Mg2Hg2SeTe3 in P3m1 was studied in PBEsol, where its formation energy equals -0.5 eV per atom.
In experiments on unstrained CuGaS2 (chalcopyrite, I-42d), the band gap is 2.4 eV (direct). Within OFR2, chalcopyrite CuGaS2 in I-42d (-0.75% uniaxial strain along [100]) is found to have a calculated smallest direct gap of 0.901 eV.
Within HSE06, hexagonal PbZr2P in P6_3/mmc is found to have a calculated band gap of 0.0 eV.
CaCo5 in P6/mmm (+2.4% shear strain between [11-20] and [1-100]) was studied in PBEsol, where its magnetic moment equals 1.3 μB per atom.
Within HSE06, NaCl-type NpS (biaxially strained by +0.8% in the (001) plane) (remark: doubtful: the cells may be in different spin or electronic states, so their differences needn't come from the stated change) is found to have a volume of 22 Å³ per atom.
LuCuBi2 in P4/nmm was studied in SevenNet-0 (machine-learned potential), where its elastic constant C11 equals 76.83 GPa, its elastic constant C12 equals 77.39 GPa, its elastic constant C13 equals 48.02 GPa, its elastic constant C33 equals 72.52 GPa and its elastic constant C44 equals 8.10 GPa.
triclinic GaAl5N5As in P1 (biaxially strained by -2.4% in the (001) plane) was studied in r2SCAN, where its volume equals 12 Å³ per atom.
Within r²SCAN+rVV10, trigonal SnVNb2Se8 in P3m1 is found to have a calculated band gap of 0.0 eV.
Within HSE06+D3, rhombohedral SiCl3 in R-3 (+1.5% [1-100]/[11-20] shear strain) (remark: doubtful) is found to have an electron effective mass of 1.62 electron masses.
In the lab, unstrained AgAlS2 (chalcopyrite, I-42d) shows a band gap of 3.13 eV. Within B1WC, chalcopyrite AgAlS2 in I-42d (+2% biaxial strain in the (100) plane) is found to have a calculated band gap of 2.9 eV.
GeSiO4 in Fdd2 (+1.5% uniaxial strain along [001]) was studied in MS0, where its hole mass (harmonic mean over directions) equals 2.324 m_e.
D024 Pt3Ti (biaxially strained by +1% in the (10-10) plane) was studied in MEAM (force field), where its energy relative to the unstrained cell equals 3.369 meV/atom and its mean in-plane stress, positive in tension equals 3.457 GPa.
Within PET-OMat-S (machine-learned potential), Ru2Ge3 in C2/c is found to have a formation energy of -0.2 eV per atom.
Mg2Sn2PAs3 in P1 was studied in HSE12s, where its calculated band gap equals 1.5 eV.
When unstrained In (I4/mmm) is measured, the refractive index is 1.5 (at 800 nm). Within SCAN, tetragonal In in I4/mmm (+3% [001] uniaxial strain) is found to have a reflectance at 589 nm of 87.75 %, a refractive index at 589 nm of 1.310, an extinction coefficient at 589 nm of 6.118, a refractive index at 193 nm of 0.142 and an extinction coefficient at 193 nm of 1.835.
trigonal In2Pd4Mg3 in P-3m1 was studied in r2SCAN, where its calculated band gap equals 0.0 eV.
Within LDA, CdSc2HfO6 in P-6m2 is found to have a formation energy of -3.0 eV per atom.
Within r²SCAN+rVV10, rhombohedral Mo4S3 in R-3m (using the Bi4S3 cell parameters) is found to have a mean distance to the nearest neighbour of 2.436 Å and a mean distance from the Mo site to its first shell of neighbours of 2.509 Å.
tetragonal Zn5NiTi2 in I4/mmm was studied in HISS, where its density of states within about 0.2 eV of the Fermi level equals 0.450 states/eV per atom.
monoclinic Si2C3 in C2/m was studied in PBEsol, where its electron effective mass equals 0.58 electron masses.
Within r2SCAN, tetragonal HfGeO4 in I4_1/amd (remark: without LO-TO splitting) is found to have a highest zone-center phonon of 921 cm⁻¹.
Within r2SCAN, hexagonal Sn2Se in P6_3/mmc is found to have a volume of 27 Å³ per atom.
Within PET-OMat-S (machine-learned potential), trigonal Bi2ZrTi3P2 in P3m1 is found to have a formation energy of -0.8 eV per atom.
Within PBEsol, tetragonal CuPt2Zr in I4/mmm is found to have a formation energy of -0.8 eV per atom.
beta-oxygen (O) was studied in OFR2, where its largest spin moment on one atom equals 0.810 μB.
When PtTi (Pm-3m) is measured, the volume is 16.26 Å³/atom (diffraction). Within PBEsol, PtTi in P4/mmm is found to have a volume of 15 Å³ per atom.
monoclinic C4H9PO4S in Pc (uniaxially strained by +3% along [001], zero transverse strain) was studied in rVV10, where its hole mass (harmonic mean over directions) equals 1.923 m_e, its energy relative to the unstrained cell equals 0.594 meV/atom and its uniaxial stress, positive in tension equals 0.632 GPa.
rhombohedral HgCd4Se2Te3 in R3m (+2.4% [11-20] uniaxial strain) was studied in Stillinger-Weber (force field), where its volume equals 32 Å³ per atom.
cubic Ga4Ni4Ru3FeMn4 in P-43m (+0.75% [111] uniaxial strain) was studied in PBEsol, where its calculated band gap equals 0.0 eV.
Within LDA (VWN), hexagonal Al3MnNi2Y3 in P-62m (magnetic configuration: parallel) is found to have a magnetic moment of 0.3 μB per atom.
orthorhombic Cd2Ni3Pt3 in Pmmm was studied in HSE06, where its density of states within about 0.2 eV of the Fermi level equals 0.285 states/eV per atom, its spin polarisation near the Fermi level equals -18.69 % and its largest spin moment on one atom equals 0.977 μB.
Within QSGW, monoclinic SnS3 in P2_1/m (P = 1.5 GPa) is found to have an onset of strong absorption (10 per μm) of 1.458 eV, a reflectance at 589 nm of 42.53 %, a refractive index at 589 nm of 3.763, an extinction coefficient at 589 nm of 1.872, a refractive index at 193 nm of 1.877 and an extinction coefficient at 193 nm of 1.742.